Ca2Rh (space group I4/mcm) by PET-OMat-S (machine-learned potential) (remark: without LO-TO splitting) → highest optical phonon frequency at Γ 211 cm-1
chalcopyrite CuBS2, +2% (110) biaxial strain by DFT-r2SCAN (remark: without LO-TO splitting) → highest optical phonon frequency at Γ 642 cm-1
tin disulfide (space group Fd-3m), -3.6% [001] uniaxial strain, lateral dimensions fixed by DFT-r2SCAN (remark: without LO-TO splitting) → highest optical phonon frequency at Γ 330 cm-1 [experiment: unstrained SnS2 (P-3m1): highest zone-centre phonon = 339 cm⁻¹ (single crystal, room-temperature far-infrared reflectivity)]
MgSiO3 post-perovskite (space group Cmcm), +1% uniaxial strain along [010] by DFT-PBEsol (remark: without LO-TO splitting) → highest optical phonon frequency at Γ 805 cm-1 [experiment: unstrained MgSiO3 (R-3): highest zone-centre phonon = 802 cm⁻¹ (powder, 293 K, Raman spectroscopy)]
Zn6SeTe5 (space group P-4m2) by DFT-PBEsol (remark: without LO-TO splitting) → highest optical phonon frequency at Γ 210 cm-1
intermetallic TaW4 (space group R-3m) by DFT-PBEsol (remark: without LO-TO splitting) → highest optical phonon frequency at Γ 203 cm-1
RbNaHgF6 (rubidium sodium mercury fluoride) (space group P312) by DFT-PBEsol (remark: without LO-TO splitting) → highest optical phonon frequency at Γ 444 cm-1
TeO3 (space group P6322) by DFT-PBEsol (remark: without LO-TO splitting) → highest optical phonon frequency at Γ 759 cm-1
ordered Mg0.4Zn0.6S0.6Se0.4 (space group R3m) by DFT-r2SCAN (remark: without LO-TO splitting) → highest optical phonon frequency at Γ 390 cm-1
ordered In0.2Ga0.8Sb0.6As0.4 (space group R3m) by PET-OMAD-S (machine-learned potential) (remark: without LO-TO splitting) → highest optical phonon frequency at Γ 240 cm-1
AgCuHgSnS4 (space group I-4) by MACE-MPA-0 (machine-learned potential) (remark: without LO-TO splitting) → highest optical phonon frequency at Γ 303 cm-1
intermetallic NbWAu8 (space group Cmmm) by DFT-PBEsol (remark: without LO-TO splitting) → highest optical phonon frequency at Γ 213 cm-1